Computed values

crystal; symmetry; case; theory; remark; result; observed
EuAuBi; P63/mmc; -; r²SCAN; doubtful: the average over energy may be far from the value at the Fermi level itself, and can even change the other way; "near-Fermi-level density of states (DOS, window half-width ≈ 0.2 eV) 0.632 states/eV per atom; DOS spin polarization near EF 92.81 %"; -
Ag6SeO6; R-3; -; r²SCAN; -; volume per atom 13.7 Å³ per atom; -
H2Ca2O3; P-3m1; -; GLLB-SC; doubtful; hole eff. mass (directional harmonic avg.) 2.086 mₑ; -
MgZn5S3Te3; P3m1; +0.75% uniaxial strain along [11-20]; PBEsol; -; "hole eff. mass (directional harmonic avg.) 0.251 mₑ; strain energy 0.242 meV per atom; σ (uniaxial, tension positive) 0.504 GPa"; -
Al4SiO8; C2/m; -2.4% (001) biaxial strain; rigid-ion Morse (force field); -; volume per atom 9.0 Å³ per atom; -
RhPdAs; P4/nmm; [100] axis strained uniaxially by +0.8%; HSE06; -; volume per atom 15.4 Å³ per atom; -
AgInTe2; I-42d; -; PBEsol0; -; computed VBM–CBM gap 1.42 eV; band gap = 1.04 eV
ordered Ta0.5Nb0.5As; Imm2; -; vdW-DF2; -; frequency of the lowest Γ-point optical mode (negative values denote imaginary frequencies) 115.9 cm⁻¹; -
Ag2SnTiTe4; Fmm2; -; vdW-DF2; -; volume per atom 37.3 Å³ per atom; -
Sc4Sb2BiP; P-3m1; -; LDA; -; near-Fermi-level density of states (DOS, window half-width ≈ 0.2 eV) 0.260 states/eV per atom; -
S; P21/c; +1% (010) biaxial strain; rev-vdW-DF2; -; volume per atom 24.1 Å³ per atom; unstrained S (P21/c): volume = 26.50 Å³/atom (diffraction)
Rh2CoAl4; P4/mmm; -; r²SCAN; -; computed VBM–CBM gap 0.00 eV; -
AuTlI4; C2/m; at 0.5 GPa; HSEsol; -; "energy at which optical absorption first reaches 10 per micrometre 1.582 eV; reflectivity at 589 nm 34.93 %; n(589 nm) 2.566; optical extinction coefficient at a wavelength of 589 nm 1.748; n(193 nm) 1.535; optical extinction coefficient at a wavelength of 193 nm 1.638"; -
Cs2Ag2NiPdSe4; Pmm2; -; PBEsol; without LO-TO splitting; maximum zone-center phonon frequency (no LO-TO splitting) 278 cm⁻¹; -
Mn3MoO6; R-3; -; TASK; -; "hole eff. mass (directional harmonic avg.) 1.644 mₑ; highest spin magnetic moment among all atomic sites 4.525 μB; median optical excitation energy 1.486 eV"; -
Zn3Sn2Se5; I4/mmm; -; PBEsol; -; volume per atom 21.7 Å³ per atom; -
Al4Ti3O12; R-3; -; TM; -; ΔEf -3.09 eV atom⁻¹; -
FeMnPtPd2Ni3; Pm; at 1.5 GPa; HSE06; doubtful: the cell isn't fully relaxed; volume per atom 13.7 Å³ per atom; -
Ba3GeSe4; P4/mmm; -; r²SCAN; -; "energy at which optical absorption first reaches 10 per micrometre 1.609 eV; reflectivity at 589 nm 36.86 %; n(589 nm) 3.205; optical extinction coefficient at a wavelength of 589 nm 1.619; n(193 nm) 2.155; optical extinction coefficient at a wavelength of 193 nm 1.388"; -
Y2Ir6B; Fm-3m; +2% biaxial strain in the (001) plane, other dimensions held; r²SCAN; -; "average nearest-neighbor distance 2.320 Å; shortest B–neighbor distance in the first coordination shell 2.129 Å; distance from boron to the furthest atom in its first coordination sphere 2.158 Å"; -
Pd4Cd3Al; I4/mmm; -; HSE12s; -; near-Fermi-level density of states (DOS, window half-width ≈ 0.2 eV) 0.302 states/eV per atom; -
InSc2Al4N7; R3m; cell parameters taken from InGa2Al4N7; r²SCAN; doubtful; electron effective mass 1.77 mₑ; -
LaSeF; P63/mmc; +2% (0001) biaxial strain; PBEsol; -; "a-axis lattice constant 4.260 Å; lattice parameter c 7.988 Å; density 6.267 g cm⁻³; average nearest-neighbor distance 2.696 Å; shortest La–neighbor distance in the first coordination shell 2.459 Å; distance from lanthanum to the furthest atom in its first coordination sphere 2.459 Å"; unstrained LaSeF (P63/mmc): a = 4.217, c = 8.188 Å
NbS3-I; P-1; -1.6% biaxial strain in the (001) plane; rev-vdW-DF2; -; "strain energy 5.625 meV per atom; average in-plane normal stress (+ tensile, − compressive) -2.820 GPa"; -